DFT-PBEsol predicts that Te substituting for P in chalcopyrite CdSnP2 (I-42d) (1 in 16) has a calculated maximum gap around the Fermi energy of 0.238 eV and a calculated energy gap between occupied and unoccupied states of 0.000 eV. Measurements on undoped CdSnP2 (chalcopyrite, I-42d) find a band gap of 1.17 eV (298 K, direct). BLYP predicts that a neutral hydrogen-site vacancy in KPO2H2 (C2/c, no. 15) (24-atom simulation cell) has a net spin magnetisation per cell of 1 Bohr magnetons and a maximum atom-resolved spin moment of 0.506 Bohr magnetons. vdW-DF2 predicts that CaPdP (Pmc21) has an E_form of -1.03 eV/atom. DFT-PBEsol predicts that HfW11Mo9C21 (P31m, no. 157) has a density of states within about 0.4 eV of the Fermi energy of 0.247 states/eV per atom. DFT-r2SCAN predicts that L12 Pd3Sn (Pm-3m) has an E_form of -0.51 eV/atom. DFT-PBEsol gives a substitutional arsenic impurity at the silicon site (site 6 of 6) in ordered Sn0.1Ge0.3Si0.6 (R3m, no. 160) (1/42 substitution) a lattice constant a of 3.969 Å, a length of lattice vector c of 48.53 Å, a mean dopant–neighbour distance over the 4 closest atoms of 2.465 Å and a relative variation of the volume per atom of 0.078 %. optB88-vdW predicts that a neutral V vacancy in scheelite-type ScVO4 (I41/a) (24-atom cell) has a calculated energy gap between occupied and unoccupied states of 0.000 eV. DFT-HSE06 gives a neutral germanium-on-tin antisite in SnGe6 (R-3m, no. 166) (42-atom simulation cell) a density of states within about 0.4 eV of the Fermi energy of 0.022 states/eV per atom. DFT (LDA) gives the (11-20) surface of La3Bi2Te (P-3m1) (4.6 Å film) (remark: doubtful: it includes the strain energy of another functional's geometry) a surface energy γ of 0.87 J m-2. DFT (LDA) predicts that Mo2IrPt5 (Amm2) (remark: doubtful: it includes the strain energy of another functional's geometry) has an enthalpy of mixing ΔH_mix from the P63/mmc end members MoIr3 and MoPt3 of 33.50 meV atom⁻¹. DD-r²SCANH gives ordered Mg0.5Hg0.5O (R-3m, no. 166) a calculated maximum gap around the Fermi energy of 4.219 eV and a calculated energy gap between occupied and unoccupied states of 4.219 eV. DFT-r2SCAN predicts that BaIrO3 (P63mc, no. 186) has a cell volume per atom of 14.7 Å3/atom. When BaIrO3 (Pm-3m) is measured, the volume is 13.79 Å³/atom (diffraction).